Computed values

* tetragonal Al4Sb2AsP (P-42m), Al-site Cd, on 1 of 16 sublattice sites: GGA-PBE a 5.900 Å, unit cell dimension c 6.020 Å, mean dopant–neighbour distance over the 4 closest atoms 2.708 Å, ΔV/V (per-atom volumes) 0.895 %
* Ti2AlN (P63/mmc), In substituting for Al, 1 in 8: r²SCAN a 2.990 Å, unit cell dimension c 13.70 Å, mean dopant–neighbour distance over the 12 closest atoms 2.933 Å, ΔV/V (per-atom volumes) 1.179 %
* hexagonal Ag-Cu-Sn compound AgCu2Sn (P-6m2): r²SCAN a 4.118 Å, unit cell dimension c 4.841 Å, density 8.260 g/cm3, mean nearest-neighbor separation 2.542 Å, closest atom–atom distance 2.415 Å
* monoclinic Fe2PAsSe6 (Cm): rev-vdW-DF2 a 6.238 Å, unit-cell parameter b 10.81 Å, density 5.578 g/cm3, mean nearest-neighbor separation 2.326 Å, interaxial angle β in the conventional cell 109.5 deg, mean layer spacing 6.103 Å
* MnCrGa2 (Fm-3m): DFT-LDA a 5.837 Å, density 8.227 g/cm3, mean nearest-neighbor separation 2.528 Å, closest atom–atom distance 2.528 Å
* hexagonal K3B2Ta3O12 (P-62m): r²SCAN a 8.814 Å, unit cell dimension c 3.909 Å, density 5.516 g/cm3, mean nearest-neighbor separation 1.842 Å, mean interatomic distance between tantalum and its 6 nearest neighbouring atoms 1.979 Å [measured: a = 8.782, c = 3.899 Å (diffraction), density = 5.61 g/cm³ (single crystal, measured density)]
* tetragonal Fe-Co-Ag compound Fe2Co3Ag3 (P4mm), Fe-site Ni (4-fold site), dopant: Ni, 25%: GGA-PBEsol a 3.794 Å, unit cell dimension c 7.240 Å, mean dopant–neighbour distance over the 4 closest atoms 2.399 Å, ΔV/V (per-atom volumes) -0.513 %
* trigonal Hf3SSe2Te3 (P3m1), Te-site Cl (site 2 of 3), dopant: Cl, 16.7%: r2SCAN+D3(BJ) a 3.785 Å, unit cell dimension c 19.22 Å, mean dopant–neighbour distance over the 3 closest atoms 2.662 Å, ΔV/V (per-atom volumes) -2.792 %
* hexagonal Hf-Zr compound HfZr3 (P63/mmc), Hf-site Sc, on 1 of 6 sublattice sites: GGA-PBEsol a 6.366 Å, unit cell dimension c 5.071 Å, mean dopant–neighbour distance over the 12 closest atoms 3.167 Å, ΔV/V (per-atom volumes) 0.114 %
* tetragonal Hg4S2TeSe (P-4m2): GGA-PBEsol a 4.330 Å, unit cell dimension c 24.35 Å
* Mg2ZnCd3O6 (Cm), Ni substituting for Cd (site 2 of 3), 1 in 6: r²SCAN a 17.60 Å, unit-cell parameter b 3.349 Å, unit cell dimension c 5.777 Å, mean dopant–neighbour distance over the 4 closest atoms 1.963 Å, ΔV/V (per-atom volumes) -3.129 %
* orthorhombic tantalum tungsten nitride (TaW2N3) (Amm2), N-site C (next to 6 W), biaxially strained by -1.5% in (100) (hexagonal {0001}), doped with 16.7% carbon: GGA-PBEsol a 2.884 Å, unit-cell parameter b 2.830 Å, unit cell dimension c 14.71 Å, mean dopant–neighbour distance over the 6 closest atoms 2.167 Å, ΔV/V (per-atom volumes) -0.556 %
* tetragonal platinum mercury phosphide (Pt5HgP) (P4/mmm), Pt-site Fe (12-fold site), on 1 of 20 sublattice sites: r²SCAN a 3.945 Å, unit cell dimension c 7.126 Å, mean dopant–neighbour distance over the 12 closest atoms 2.847 Å, ΔV/V (per-atom volumes) -0.419 %
* rhombohedral aluminum vanadium nitride (Al3V3N8) (R3), Al-site Sn, on 1 of 6 sublattice sites: GGA-PBEsol a 9.785 Å, unit cell dimension c 5.908 Å, mean dopant–neighbour distance over the 4 closest atoms 2.039 Å, ΔV/V (per-atom volumes) 2.711 %
* monoclinic titanium molybdenum nitride (TiMoN2) (C2/m): GGA-PBEsol a 9.812 Å, unit-cell parameter b 5.657 Å, unit cell dimension c 5.537 Å
* trigonal ScTaSe2Te2 (P3m1), Te-site Bi (next to 3 Ta), dopant: Bi, 12.5%: PBE+D3(BJ) a 3.522 Å, unit cell dimension c 13.68 Å, mean dopant–neighbour distance over the 3 closest atoms 3.083 Å, ΔV/V (per-atom volumes) -1.269 %
* monoclinic TiTaGe2Si2 (C2), Ta-site Hf, on 1 of 6 sublattice sites: GGA-PBEsol a 4.894 Å, unit-cell parameter b 8.430 Å, unit cell dimension c 4.991 Å, mean dopant–neighbour distance over the 14 closest atoms 2.901 Å, ΔV/V (per-atom volumes) 0.792 %
* cubic Hf4C3N (Pm-3m): r²SCAN a 4.603 Å
* Ge3Si3N8 (Pm), Al substituting for Ge (site 2 of 3), 1 in 6: GGA-PBEsol a 7.827 Å, unit-cell parameter b 2.992 Å, unit cell dimension c 7.893 Å, mean dopant–neighbour distance over the 4 closest atoms 1.814 Å, ΔV/V (per-atom volumes) 0.285 %
* tetragonal In3As2Sb (I-4m2): GGA-PBEsol a 4.413 Å, unit cell dimension c 18.54 Å, density 5.669 g/cm3, mean nearest-neighbor separation 2.674 Å, closest atom–atom distance 2.652 Å
* orthorhombic niobium nitride (Nb3N5) (Cmcm): GGA-PBE a 3.887 Å, unit-cell parameter b 10.32 Å, unit cell dimension c 10.34 Å, density 5.584 g/cm3, mean nearest-neighbor separation 1.992 Å, closest atom–atom distance 1.940 Å
* tetragonal SiGe (I-4m2), biaxially strained by -0.8% in the (001) plane: GGA-PBEsol a 3.891 Å, unit cell dimension c 16.79 Å
* 3R-niobium(IV) selenide (R3m): PBE+D3(BJ) a 3.421 Å, unit cell dimension c 18.60 Å, density 6.626 g/cm3, mean nearest-neighbor separation 2.593 Å, mean layer spacing 6.201 Å [measured: a = 3.45 Å (3R); NbSe2 (P63/mmc): density = 6.3 g/cm³]
* HfSSe (P2/m), under -3% of biaxial strain in the (100) plane ({0001} on the underlying hexagonal axes): PBE+D3(BJ) a 6.019 Å, unit-cell parameter b 3.548 Å, unit cell dimension c 6.130 Å